How well do first-principles methods describe alpha-LaB3O6?

Density. Calculations give 4.1 g/cm³ with DFT-PBE, 4.23 g/cm³ with r²SCANh, 4.2 g/cm³ with hybrid DFT (HSE06), 4.2 g/cm³ with DFT (r2SCAN), 4.26 g/cm³ with DFT-PBEsol and 4.25 g/cm³ with r²SCAN+rVV10. Experiment gives 4.219 g/cm³ (single crystal, calculated from X-ray cell), 4.18 g/cm³ (monoclinic, single crystal) and 4.2 g/cm³ (single crystal, X-ray density, X-ray diffraction).

Volume. Calculations give 10.51 Å³/atom with r²SCANh, 10.57 Å³/atom with hybrid DFT (HSE06), 10.44 Å³/atom with r²SCAN+rVV10, 10.83 Å³/atom with PET-OMAD-S (machine-learned potential), 10.83 Å³/atom with DFT-PBE, 10.56 Å³/atom with DFT (r2SCAN) and 10.42 Å³/atom with DFT-PBEsol. Measurements give 10.60 Å³/atom (diffraction) and 10.53 Å³/atom (diffraction).